First-principles data

PBEsol run on CdMg₅S₆ in #156 finished: theoretical band gap = 2.3 eV
HSE06 run on Al2InAs3 in Cmc21, +1.5% uniaxial strain along [001] finished: volume = 25 Å³/atom
HSE06 run on Al₄As₄InSb in #160, -1% biaxial strain in the (0001) plane finished: theoretical band gap = 1.3 eV
r2SCAN run on C₃HfTa₂V in #8 finished: lattice constant a = 10.35 Å, lattice constant b = 3.137 Å, lattice constant c = 5.402 Å, density = 12.10 g/cm³, mean distance to the nearest neighbour = 2.123 Å, β of the conventional cell = 100.9 °
PBEsol run on S₃Se₃Sn₄Zn₂ in #12, at 4.5 GPa finished: theoretical band gap = 0.0 eV
PBEsol run on Cd5OS4 in I-4m2 finished: mean electron effective mass = 0.09 m_e
HSEsol+SOC run on Sb₂SnZn in #122, -1% biaxial strain in the (110) plane finished: volume = 30 Å³/atom
PBEsol run on Ag₃Ni₃Sn₂ in #99, -3.6% biaxial strain in the (001) plane finished: volume = 15 Å³/atom
PBEsol run on CrTi2NbN4 in Cm, spins parallel finished: density of states within about 0.4 eV of the Fermi level = 0.441 states/eV per atom, spin polarisation near the Fermi level = 1.47 %, largest spin moment on one atom = 1.785 μB
LDA run on CO₂ in #64 finished: volume = 12 Å³/atom; vs observed: CO2 (Pa-3): volume = 14.82 Å³/atom (150 K, diffraction)
LDA run on Pb2Zn2SSe3 in P3m1 finished: theoretical band gap = 0.8 eV
MACE-MPA-0 (machine-learned potential) run on CdPbSTe in #160 finished: shear modulus (Hill average) = 5.69 GPa, Young's modulus (Hill average) = 16.41 GPa, elastic constant C11 = 54.12 GPa, elastic constant C12 = 49.20 GPa, elastic constant C13 = 35.99 GPa, elastic constant C33 = 66.94 GPa
r2SCAN run on KTlCl2 in R-3m finished: volume = 32 Å³/atom
HISS run on B₃CNi₈ in #89 finished: theoretical band gap = 0.0 eV
LDA run on CuHfPb in #194 finished: theoretical band gap = 0.0 eV
AM05 run on Pb₃Ti₂ in #43 finished: density of states within about 0.2 eV of the Fermi level = 0.890 states/eV per atom